DFT results

crystal; space group; system; method; remark; result; experiment
LaNiBN; P4/nmm; -; DFT-r2SCAN; -; density of states within about 0.2 eV of the Fermi level 0.434 states/eV per atom; -
Cd2SSe; P-4m2; +2% uniaxial deformation along [001], cell otherwise fixed; Stillinger-Weber (force field); -; "energy relative to the unstrained cell 3.102 meV/atom; uniaxial stress, positive in tension 1.877 GPa"; -
GaInN2; R3m; -; PBE0@PBE; -; calculated band gap 1.8 eV; In0.5Ga0.5N (alloy, wurtzite, P63mc): band gap 1.75 eV (film, 295 K, optical absorption)
KBiS2; R-3m; -; DFT-PBEsol; -; "lattice constant a 4.089 Å; lattice constant c 22.03 Å; density 4.875 g/cm³; mean distance to the nearest neighbour 2.916 Å"; a = 4.13, c = 22.095 Å (293 K, synchrotron powder diffraction)
NiAs-type VP; P63/mmc; -; DFT-PBEsol; -; "elastic constant C33 377.9 GPa; elastic constant C44 237.4 GPa; Poisson's ratio (Hill average) 0.245; longitudinal speed of sound in a polycrystal 8.012 km/s; transverse speed of sound in a polycrystal 4.654 km/s; elastic Debye temperature 656.1 K"; -
Ta2WCu; P4/mmm; -; DFT-PBEsol; -; volume 16 Å³/atom; -
NaCu2; P6/mmm; -; PET-OMat-S (machine-learned potential); -; "elastic constant C44 22.52 GPa; Poisson's ratio (Hill average) 0.281; longitudinal speed of sound in a polycrystal 3.458 km/s; transverse speed of sound in a polycrystal 1.908 km/s; elastic Debye temperature 240.3 K"; -
ZrAl2; P6/mmm; -; DFT-PBEsol; doubtful; density of states within about 0.2 eV of the Fermi level 0.399 states/eV per atom; -
3R-CuRhO2; -; -; DFT-PBEsol; -; volume 12 Å³/atom; volume 11.71 Å³/atom (diffraction)
GaBAs2; P-4m2; under biaxial strain of +1.2% in the (001) plane; DFT (LDA); -; volume 18 Å³/atom; -
Mg2ZnO3; I4/mmm; under biaxial strain of +1.5% in the (001) plane; PBEsol on HSE06 bands + SOC; -; "electron mobility at 300 K (mean over directions) 233.7 cm²/(V s); electron mobility at 300 K (in the strained plane, on average) 234.5 cm²/(V s); electron mobility at 300 K (normal to the strained plane) 232.1 cm²/(V s)"; -
beta1-Ni3Si; -; -; DFT-PBE; -; volume 11 Å³/atom; -
alpha-Zr; -; +1.2% uniaxial strain parallel to [11-20]; PW91; -; volume 23 Å³/atom; unstrained Zr (P63/mmc): volume 23.28 Å³/atom (diffraction)
MgPbSe2; P4/mmm; -; revPBE; -; calculated band gap 0.0 eV; -
ScGaN2; R-3m; under biaxial strain of +1% in the (0001) plane; DFT-PBEsol; -; "elastic constant C33 406.3 GPa; elastic constant C44 82.27 GPa; energy relative to the unstrained cell 3.146 meV/atom; mean in-plane stress, positive in tension 4.961 GPa; Poisson's ratio (Hill average) 0.297; longitudinal speed of sound in a polycrystal 7.656 km/s"; -
NaZnP; F-43m; -; PET-OMat-S (machine-learned potential); -; "shear modulus (Hill average) 16.23 GPa; Young's modulus (Hill average) 43.62 GPa; elastic constant C11 98.81 GPa; elastic constant C12 20.47 GPa; elastic constant C44 8.14 GPa; Poisson's ratio (Hill average) 0.344"; -
TiGa2; I4/mmm; -; r²SCAN+SOC; -; "density of states within about 0.2 eV of the Fermi level 0.577 states/eV per atom; mean Fermi velocity 4.857 10⁵ m/s"; -
AlB2-type NbB2; P6/mmm; -; PET-OMAD-S (machine-learned potential); -; "shear modulus (Hill average) 184.2 GPa; Young's modulus (Hill average) 444.5 GPa; elastic constant C11 523.3 GPa; elastic constant C12 99.28 GPa; elastic constant C13 175.4 GPa; elastic constant C33 344.7 GPa"; Young's modulus 630 GPa
zincblende AlP; F-43m; at 0.5 GPa; GW (G0W0 from PBEsol); -; calculated band gap 2.3 eV; AlP (zincblende, F-43m) at ambient pressure: band gap 2.43 eV (300 K, indirect)
GaAlN2; R3m; -0.5% uniaxial strain parallel to [1-100]; mBJ; -; calculated smallest direct gap 3.727 eV; -
ZrV2C3; I4/mmm; -; DFT-PBEsol; -; "elastic constant C33 593.0 GPa; elastic constant C44 161.1 GPa; Drude plasma energy (mean over directions) 4.844 eV; Drude plasma energy (in the basal plane) 4.726 eV; Drude plasma energy (along c) 5.072 eV; resistivity times mean free path, ρλ (mean over directions) 8.693 10⁻¹⁶ Ω m²"; -
LiPdIn2; Fm-3m; -; DFT (LDA); -; "density of states within about 0.2 eV of the Fermi level 0.247 states/eV per atom; mean Fermi velocity 10.76 10⁵ m/s"; -
TiAlN2; P4/mmm; -; DFT (LDA); -; volume 9 Å³/atom; -
L12 ZrIr3; Pm-3m; +1.5% biaxial strain in the (001) plane; PET-OMAD-S (machine-learned potential); -; "energy relative to the unstrained cell 8.361 meV/atom; mean in-plane stress, positive in tension 5.731 GPa"; -